Computed values

| Crystal | Symmetry | Case | experiment | Functional | Remark | Result |
|---|---|---|---|---|---|---|
| K5AuPSb | P63mc, hexagonal | - | - | PBE | - | calculated min. direct gap 0.899 eV |
| ilmenite-type manganese metastannate | - | pressurized to 3 GPa | - | PBEsol | - | relative volume variation -1.859 % |
| KLiTe | P4/nmm | +3% biaxial strain in the (001) plane | - | LDA | - | strain energy per atom 5.443 meV per atom; average in-plane stress (tensile positive) 1.144 GPa |
| γ-gallium selenide | R3m, rhombohedral | - | - | r²SCAN+D4 | - | lowest ω_opt(Γ) (< 0 if imaginary) 59.43 1/cm |
| ordered Mo0.75W0.25Si2 | Immm, orthorhombic | under biaxial strain of +1% in the (010) plane | - | r2SCAN | - | maximum distance from Si to its first-shell neighbors 2.651 angstrom; out-of-plane strain normal to (010) -0.329 % |
| La6AlPb | P4/mmm, tetragonal | - | - | PBEsol | - | mean atomic volume 30.0 Å³/atom |
| HfTi2Ta3N6 | Pmm2, orthorhombic | under uniaxial strain of +1.5% in the [001] direction, other dimensions fixed | - | r2SCAN | - | calculated energy gap 0.00 eV |
| SnPtS3Se | P3m1, trigonal | under biaxial strain of -1.6% in the (0001) plane | - | HSE06 | - | calculated min. direct gap 2.112 eV |
| TaWSSe3 | Pm | +3% uniaxial strain along [100], other dimensions held | - | PBE+D3(BJ) | - | near-Fermi-level density of states (DOS, window half-width ≈ 0.4 eV) 0.343 states/eV per atom; strain energy per atom 9.030 meV per atom; uniaxial stress (tension positive) 5.049 GPa |
| ordered PtGe0.25Si0.75 | Pm, monoclinic | under biaxial strain of -1.2% in the (100) plane | - | LDA | - | mean atomic volume 14.9 Å³/atom |
| B1 lead telluride | - | - | volume 33.61 Å³/atom (298 K, diffraction) | PBE | - | mean atomic volume 35.4 Å³/atom |
| cesium | Im-3m, cubic | [001] axis strained uniaxially by -2.4% | unstrained Cs (Im-3m): density 1.87 g/cm³ (given as relative density) | r2SCAN | - | volumetric mass density 1.798 g/cm³; mean nearest-neighbor separation 5.424 angstrom; smallest first-neighbour distance of cesium 5.424 angstrom; maximum distance from Cs to its first-shell neighbors 5.424 angstrom |
| Ti2Nb3CN4 | Immm | - | - | PW91 | doubtful: it includes the strain energy of another functional's geometry | formation energy per atom -1.22 eV/atom |
| HfMnIr2B2 | P-62m | - | - | PBE | - | mean atomic volume 12.0 Å³/atom |
| Hg3PbTe4 | Cm, monoclinic | - | - | PBEsol | doubtful | mean atomic volume 34.3 Å³/atom |
| GaYP2 | P3m1, trigonal | - | - | PET-MAD-S 1.6+D3(BJ) (machine-learned potential) | - | lowest ω_opt(Γ) (< 0 if imaginary) 35.30 1/cm |
| SnZrSe2Te2 | - | freestanding sheet | - | LDA | doubtful | near-Fermi-level density of states (DOS, window half-width ≈ 0.2 eV) 0.231 states/eV per atom |
| MnCu2 | Pnma | - | - | PBE | - | maximum distance from Mn to its first-shell neighbors 2.658 angstrom |
| ordered Mg0.5Cd0.5Se | P3m1, trigonal | - | - | PBE | - | mean atomic volume 28.2 Å³/atom |
| scandium tantalate | Pc, monoclinic | under biaxial strain of -1% in the (010) plane | - | r2SCAN | - | strain energy per atom 2.102 meV per atom; average in-plane stress (tensile positive) -2.550 GPa |
| tantalum carbide | F-43m, cubic | shear strain of +6.75% between the [001] and [110] directions | - | PBE | without LO-TO splitting | highest-frequency Γ mode without LO–TO splitting 633 1/cm |
| Pb3C2Ge | P63mc, hexagonal | - | - | PBEsol | - | formation energy per atom 1.20 eV/atom |
| ordered SnSe0.5Te0.5 | P4/mmm, tetragonal | fixed Ge2SeTe cell | - | PBEsol | - | lowest ω_opt(Γ) (< 0 if imaginary) 27.04 1/cm |
| hcp palladium | - | - | Pd (Fm-3m): volume 14.75 Å³/atom (diffraction) | MEAM (force field) | - | mean atomic volume 14.7 Å³/atom |
| In7Sn | P-6m2, hexagonal | - | - | TPSS | doubtful | near-Fermi-level density of states (DOS, window half-width ≈ 0.2 eV) 0.512 states/eV per atom |
| In3GaAs2Bi2 | R3m | - | - | PET-OMAD-S (machine-learned potential) | - | K0 43 GPa |
| TiMoCoAu | P4mm, tetragonal | - | - | r2SCAN | - | near-Fermi-level density of states (DOS, window half-width ≈ 0.2 eV) 0.954 states/eV per atom; mean Fermi velocity ⟨vF⟩ 2.770 10⁵ m/s |
| elpasolite Cs2KInF6 | Fm-3m | - | - | LDA | - | mean atomic volume 18.5 Å³/atom |
| Ag2I3 | R-3c, rhombohedral | - | - | GFN1-xTB (tight binding) | without LO-TO splitting | highest-frequency Γ mode without LO–TO splitting 148 1/cm |
| SrTi2Si2 | P4mm, tetragonal | - | - | PET-OMat-S (machine-learned potential) | - | lowest ω_opt(Γ) (< 0 if imaginary) 80.50 1/cm |
| ordered Ba0.5Sr0.5TiO3 | Fm-3m, cubic | - | - | PBEsol | - | mean atomic volume 12.3 Å³/atom |
| Sb4S3Te3 | C2/m | - | - | SevenNet-0+D3(BJ) (machine-learned potential) | - | Hill-averaged shear modulus GH 10.99 GPa; Hill-averaged Young's modulus 29.73 GPa |